Within DFT (PBEsol), CsNbWO6 (space group Imma) (+4.5% biaxial strain in the (100) plane, other dimensions held) (remark: doubtful) is found to have a hole conductivity effective mass (directional harmonic mean) of 1.764 m₀.
Within DFT (PBE), Sc<sub>5</sub>Ga<sub>2</sub>N<sub>7</sub> (space group R-3m) is found to have a volume per atom of 11.0 A^3/atom.
Mn2NiAg (space group P4/mmm) was studied in DFT (PBE), where its net magnetization equals 2.11 μ_B/atom.
CdZn4O5 (space group R3m) was studied in DFT (PBEsol), where its E<sub>form</sub> equals -1.36 eV atom⁻¹.
Within r2SCAN meta-GGA, B2 iron rhodium (space group Pm-3m) is found to have a net magnetization of 2.18 μ_B/atom. Measurements on it find a saturation moment per atom of 1.85 μB (CsCl-type, polycrystal, 52.0 at.% Rh; high-temperature ferromagnetic phase, extrapolated to 0 K, magnetization).
Within DFT (PBEsol), HfCoNiSi<sub>2</sub> (space group I-4m2) (+3.6% (110) biaxial strain, out-of-plane dimension fixed) is found to have an average nearest-neighbor distance of 2.407 Å, a distance from silicon to the closest atom in its first coordination shell of 2.290 Å and a longest Si–X distance (X = first-shell neighbor) of 2.391 Å.
Within r2SCAN meta-GGA, TiW<sub>2</sub>NbSi<sub>4</sub> (space group Pmm2) (-1% [010] uniaxial strain) is found to have a volume per atom of 14.9 A^3/atom.
Within DFT (PBE), VNbO<sub>4</sub> (space group Pmmm) ((001) biaxial strain, ε = +1.5%) is found to have a volume per atom of 11.4 A^3/atom.
Zr<sub>2</sub>TiNiSi<sub>4</sub> (space group Pm) (-1% [010] uniaxial strain) was studied in DFT (PBE), where its volume per atom equals 15.6 A^3/atom.
Within revPBE, nickel(II) stannate (NiSnO<sub>3</sub>) (space group R3c) (remark: doubtful: it includes the strain energy of another functional's geometry) is found to have an E<sub>form</sub> of -1.13 eV atom⁻¹.
orthorhombic tridymite (silicon(IV) oxide) (space group C222<sub>1</sub>) was studied in DFT (PBEsol), where its lowest zone-center optical phonon frequency (negative if imaginary) equals 44.81 cm^-1, its average high-frequency dielectric constant equals 2.215 and its orientationally averaged refractive index in the long-wavelength limit equals 1.488. As measured, SiO2 (amorphous, fused silica) has a refractive index of 1.484 (at 313.2 nm). As measured, SiO2 (phase not stated) has an electronic permittivity of 2.3 (square of refractive index).
Within DFT (PBEsol), LaYTi<sub>2</sub>Se<sub>6</sub> (space group Fm-3m) is found to have a volume per atom of 23.1 A^3/atom.
Within PBE+U, K<sub>2</sub>MnO<sub>2</sub> (space group Ibam) is found to have a largest on-site spin moment of 4.470 μB.
HfZrTi2O8 (space group Cm) (-1% uniaxial strain along [010]) was studied in HSE06 hybrid DFT, where its calculated E<sub>gap</sub> equals 5.07 eV.
Within DFT (PBEsol), In<sub>2</sub>TeSe (space group P4/mmm) is found to have an E<sub>form</sub> of -0.15 eV atom⁻¹.
KBiSn<sub>2</sub>O<sub>6</sub> (space group Fm-3m) was studied in DFT (PBE), where its Poisson's ratio (Hill) equals 0.268, its longitudinal sound speed in the polycrystalline material equals 5.985 km/s, its S-wave velocity of the polycrystalline material equals 3.370 km/s and its Debye temperature Θ<sub>D</sub> from the average sound velocity equals 466.3 K.
cobalt rhodium oxide (CoRh<sub>2</sub>O<sub>4</sub>) (space group Fd-3m) (2 GPa) was studied in PW91, where its largest on-site spin moment equals 2.431 μB. Experimentally, CoRh2O4 (Fd-3m) has an ordered moment of 3.11 μB (for Co, at 4 K, by neutron diffraction, on a powder).
Lu<sub>2</sub>ScAlO<sub>6</sub> (space group R3) was studied in DFT (PBE) (remark: doubtful), where its hole conductivity effective mass (directional harmonic mean) equals 2.237 m₀.
Within HSE06@PBE, SnBi<sub>2</sub>Sb<sub>2</sub>Te<sub>7</sub> (space group P-3m1) (0.5 GPa) (remark: doubtful: the step to a band edge, which was taken from another method's bands, may not hold here) is found to have a calculated direct band gap of 0.263 eV.
Sn<sub>2</sub>S<sub>3</sub>Se (space group Cm) (+1.5% (100) biaxial strain, out-of-plane dimension fixed) was studied in HSE06@PBE, where its calculated direct band gap equals 1.851 eV.
Within DFT (PBEsol), Al<sub>5</sub>BN<sub>3</sub>P<sub>3</sub> (space group Cm) (cell parameters taken from Ga<sub>5</sub>BN<sub>3</sub>P<sub>3</sub>) is found to have a calculated E<sub>gap</sub> of 0.00 eV.
La<sub>2</sub>ScTi (space group Pmm2) was studied in DFT (PBE), where its DOS within ~0.2 eV of E<sub>F</sub> equals 1.519 states/eV per atom and its mean Fermi velocity ⟨v<sub>F</sub>⟩ equals 1.701 10⁵ m/s.
Within DFT (PBE), CuAlSiSe<sub>4</sub> (space group I-4) is found to have a volume per atom of 23.3 A^3/atom.
Within PBE+D3(BJ), WMo<sub>3</sub>S<sub>6</sub>Se<sub>2</sub> (space group P-6m2) (+0.75% [11-20] uniaxial strain) is found to have a volume per atom of 17.9 A^3/atom.